DFT results

- tetragonal lithium manganese arsenide (LiMnAs) (space group P4/nmm, No. 129): hybrid DFT (HSE06) calculated band gap 1.39 eV
- hexagonal chromium silicide (CrSi3) (space group P6_222, No. 180): DFT (r2SCAN) atomic volume 13.0 Å³ per atom
- Cu4O3 (space group I41/amd): DFT (r2SCAN) maximum local magnetic moment 0.57 μ_B, volume magnetization μ0M 0.00 T, energy by which FM order is favored over the best competing order -30 meV per magnetic atom; vs experiment: ordered moment = 0.46 μB (single crystal, for Cu, single-crystal neutron diffraction)
- monoclinic CaCdVO3Te (space group P2_1, No. 4): DFT (r2SCAN) atomic volume 20.6 Å³ per atom
- InBi (space group F-43m): DFT (r2SCAN) net spin moment 0.00 μB per atom
- trigonal gadolinium bismuth oxide (GdBiO3) (space group P31m, No. 157): DFT (r2SCAN) bulk modulus K 105 GPa
- MnTeO3 (space group Pnma): r2SCAN+U net magnetization μ_0M due to spin canting 10.4 mT
- orthorhombic yttrium platinum titanium telluride (YPtTiTe5) (space group Pmmn, No. 59): r2SCAN+rVV10 net spin moment 0.00 μB per atom
- orthorhombic ScSbF6 (space group Ama2, No. 40): r2SCAN+rVV10 net spin moment 0.00 μB per atom
- cubic rhodium silicide (Rh2Si) (space group Fm-3m, No. 225), (110) facet: DFT-PBEsol surface energy per unit area 2.10 J m⁻²
- rhombohedral aluminum germanide (AlGe5) (space group R-3m, No. 166): DFT (r2SCAN) net spin moment 0.00 μB per atom
- monoclinic AuGeP (space group Cc, No. 9): diffusion Monte Carlo on cohesion (with LDA's fixed nodes) cohesive energy E_coh from diffusion quantum Monte Carlo 3.59 eV per atom
- GdIrO3 (space group Imm2): DFT (r2SCAN) (remark: the magnetic order is undecided) maximum local magnetic moment 6.81 μ_B, volume magnetization μ0M 0.03 T, magnitude of the spin polarization at the Fermi level 64 %, energy by which FM order is favored over the best competing order -6 meV per magnetic atom
- tetragonal scandium silicide (Sc5Si3) (space group I4/mcm, No. 140): DFT (r2SCAN) D_calc 3.28 g/cc, atomisation energy per atom 5.01 eV per atom, DOS at the Fermi level 0.89 per eV per atom; vs experiment: Sc5Si3 (P63/mcm): density = 3.299 g/cm³ (X-ray)
- ThHf2Fe9 (space group R3m): DFT (r2SCAN) formation energy from the elements -0.06 eV per atom
- monoclinic titanium nickel phosphide (Ti3Ni4P4) (space group Pm, No. 6): DFT (r2SCAN) formation energy from the elements -1.02 eV per atom